Mo2Si (I4/mcm, no. 140) | DFT-r2SCAN | least Grüneisen parameter of a zone-centre line above 50 cm⁻¹ 1.24 | highest zone-centre line's Grüneisen parameter 1.90 | highest zone-centre line's slope with pressure 3.49 cm⁻¹ per GPa | highest vibration at Γ, without the longitudinal shift 475 cm⁻¹ | highest Raman-active line's slope with pressure 2.55 cm⁻¹ per GPa | bulk modulus under hydrostatic pressure 259 GPa
CaLa3Si8 (P-4m2, no. 115) | DFT-r2SCAN | least Grüneisen parameter of a zone-centre line above 50 cm⁻¹ 0.83 | highest zone-centre line's Grüneisen parameter 1.30 | highest zone-centre line's slope with pressure 8.04 cm⁻¹ per GPa | highest vibration at Γ, without the longitudinal shift 450 cm⁻¹ | highest Raman-active line's slope with pressure 8.04 cm⁻¹ per GPa | bulk modulus under hydrostatic pressure 73 GPa
NbPtGe (Pnma) | DFT-r2SCAN | least Grüneisen parameter of a zone-centre line above 50 cm⁻¹ 1.29 | highest zone-centre line's Grüneisen parameter 1.74 | highest zone-centre line's slope with pressure 2.38 cm⁻¹ per GPa | highest vibration at Γ, without the longitudinal shift 278 cm⁻¹ | highest Raman-active line's slope with pressure 2.38 cm⁻¹ per GPa | bulk modulus under hydrostatic pressure 202 GPa
Ag2HgSnTeSe3 (Cm, no. 8) | r²SCAN+rVV10 | least Grüneisen parameter of a zone-centre line above 50 cm⁻¹ -1.00 | highest zone-centre line's Grüneisen parameter 1.47 | highest Raman-active line's slope with pressure 8.62 cm⁻¹ per GPa | highest zone-centre line's slope with pressure 8.62 cm⁻¹ per GPa | highest vibration at Γ, without the longitudinal shift 229 cm⁻¹ | bulk modulus under hydrostatic pressure 39 GPa
Dy3Co2Ge4 (C2/m) | DFT-r2SCAN | least Grüneisen parameter of a zone-centre line above 50 cm⁻¹ 1.08 | highest zone-centre line's Grüneisen parameter 1.57 | highest zone-centre line's slope with pressure 4.43 cm⁻¹ per GPa | highest vibration at Γ, without the longitudinal shift 281 cm⁻¹ | highest Raman-active line's slope with pressure 4.43 cm⁻¹ per GPa | bulk modulus under hydrostatic pressure 100 GPa
magnesium silicide (Mg2Si) (Pnma, no. 62) | DFT-r2SCAN | least Grüneisen parameter of a zone-centre line above 50 cm⁻¹ 0.94 | highest zone-centre line's Grüneisen parameter 1.52 | highest zone-centre line's slope with pressure 8.80 cm⁻¹ per GPa | highest vibration at Γ, without the longitudinal shift 348 cm⁻¹ | highest Raman-active line's slope with pressure 8.80 cm⁻¹ per GPa | bulk modulus under hydrostatic pressure 60 GPa; vs lab value: Mg2Si (Fm-3m): highest zone-centre phonon 266.9 cm⁻¹ (300 K, infrared-active TO mode)
BeCdSi2P4 (I-4, no. 82) | DFT-r2SCAN | least Grüneisen parameter of a zone-centre line above 50 cm⁻¹ -0.56 | highest zone-centre line's Grüneisen parameter 1.41 | highest zone-centre line's slope with pressure 8.09 cm⁻¹ per GPa | highest vibration at Γ, without the longitudinal shift 519 cm⁻¹ | highest Raman-active line's slope with pressure 8.09 cm⁻¹ per GPa | bulk modulus under hydrostatic pressure 91 GPa
HfMoGe (Pnma, no. 62) | DFT-r2SCAN | least Grüneisen parameter of a zone-centre line above 50 cm⁻¹ 1.32 | highest zone-centre line's Grüneisen parameter 1.68 | highest zone-centre line's slope with pressure 2.77 cm⁻¹ per GPa | highest vibration at Γ, without the longitudinal shift 309 cm⁻¹ | highest Raman-active line's slope with pressure 2.77 cm⁻¹ per GPa | bulk modulus under hydrostatic pressure 187 GPa